Simulation summary

According to DFT (LDA), MgNiS2 (Fd-3m, cubic) has a net magnetic moment μ of 0.19 μB/atom.

At the r2SCAN+rVV10 level, Sr3Fe2O5Br2 (I4/mmm) (+1.5% biaxial strain in the (001) plane) (remark: not the ground state) shows a net magnetic moment μ of 0.80 μB/atom.

According to DFT-PBE, FeSb3 (Im-3) (-1.6% uniaxial strain along [111]) has a net magnetic moment μ of 0.25 μB/atom.

According to DFT-PBEsol, Pb2TiTaO6 (P4/mmm, tetragonal) (remark: doubtful) has a net magnetic moment μ of 0.00 μB/atom.

At the DFT-PBE level, Cr3FeSi4 (R3, rhombohedral) (+2.4% equibiaxial strain in (0001)) shows a net magnetic moment μ of 0.36 μB/atom.

At the DFT (r2SCAN) level, Mg2MnAlO5 (Ima2) shows a net magnetic moment μ of 0.44 μB/atom.

According to DFT-PBE, PrAuSn (P6_3/mmc, hexagonal) has a net magnetic moment μ of 0.72 μB/atom.

According to hybrid DFT (HSE06), PrSmO3 (P2/m, monoclinic) has a net magnetic moment μ of 1.40 μB/atom.

At the DFT-PBEsol level, TiIn3O6 (R3, rhombohedral) shows a net magnetic moment μ of 0.05 μB/atom.

According to DFT-PBEsol, holmium monobismuthide (HoBi) (Fm-3m, cubic) has a net magnetic moment μ of 1.85 μB/atom.

According to DFT-PBEsol, FeNi5 (P-3m1, trigonal) (P = 4 GPa) has a net magnetic moment μ of 0.96 μB/atom.

At the SCAN level, Sr2TiFeO6 (Fm-3m, cubic) (under uniaxial strain of +3% in the [110] direction, other dimensions fixed) (remark: doubtful: the run may have ended in a false, metastable or unconverged electronic or spin state) shows a net magnetic moment μ of 0.27 μB/atom.

At the DFT-PBEsol level, NiZnO2 (Cm, monoclinic) (remark: not the ground state) shows a net magnetic moment μ of 0.00 μB/atom.

At the DFT-PBE level, WVO4 (I-4m2, tetragonal) (starting from the I-4m2 structure) shows a net magnetic moment μ of 0.43 μB/atom.

At the HSE03 level, La2Mn2O7 (Fd-3m, cubic) (in the unit cell of Y2Mn2O7) shows a net magnetic moment μ of 0.55 μB/atom.

At the r2SCAN+rVV10 level, VMoS3Se (P3m1, trigonal) (in the unit cell of TaMoS3Se) shows a net magnetic moment μ of 0.16 μB/atom.

According to DFT-PBE, Li2CoCl4 (Cmmm, orthorhombic) (under uniaxial strain of +1.6% in the [100] direction) has a net magnetic moment μ of 0.43 μB/atom. Experiment gives unstrained Li2CoCl4 (Cmmm) a saturation moment per atom of 0.34 μB (powder, in a saturating field, 2.5 K, SQUID magnetisation at 70 kOe).

At the DFT (r2SCAN) level, BaSrCr2O6 (P6_3/mmc, hexagonal) shows a net magnetic moment μ of 0.00 μB/atom.

At the DFT-PBE level, VSeTe (P-6m2, hexagonal) shows a net magnetic moment μ of 0.28 μB/atom.

According to PBE+U, Mn4Co3AgO12 (R-3) has a net magnetic moment μ of 1.00 μB/atom.

According to DFT (r2SCAN), Fe3Zn (Fm-3m) (at 5 GPa) has a net magnetic moment μ of 1.92 μB/atom.

According to optB88-vdW, CrTiCN (R3m, rhombohedral) (-2% equibiaxial strain in (0001)) (remark: doubtful) has a net magnetic moment μ of 0.32 μB/atom.

According to DFT-PBE, PtNi3 (Pmmm, orthorhombic) has a net magnetic moment μ of 0.59 μB/atom. Measurements on Ni0.75Pt0.25 (alloy) find a saturation moment per atom of 0.44 μB.

At the PBE+U level, Cr2TaNbO8 (Imm2, orthorhombic) shows a net magnetic moment μ of 0.50 μB/atom.

According to WC, La2RuVO6 (P4/mmm, tetragonal) (P = 5 GPa) (remark: doubtful) has a net magnetic moment μ of 0.11 μB/atom.

According to rSCAN, Ca2Fe2OS2F2 (I4/mmm, tetragonal) has a net magnetic moment μ of 0.88 μB/atom.

At the RPBE level, SrPbRu2O6 (I-42m, tetragonal) shows a net magnetic moment μ of 0.36 μB/atom.

At the DFT (r2SCAN) level, CeRhIn5 (P4/mmm, tetragonal) (-3.6% equibiaxial strain in (001)) shows a net magnetic moment μ of 0.16 μB/atom.

At the PBE+U level, Mn4VO8 (C2/m, monoclinic) shows a net magnetic moment μ of 1.31 μB/atom.

At the vdW-DF-cx level, WVS2Se2 (P3m1) (-1% biaxial strain in the (0001) plane) shows a net magnetic moment μ of 0.13 μB/atom.

According to DFT-PBE, MnPd3Ge2 (Pnma) has a net magnetic moment μ of 0.00 μB/atom.

At the DFT-PBEsol level, a sheet of Hf2VSe6 (-2.4% biaxial strain in its plane) shows a net magnetic moment μ of 0.13 μB/atom.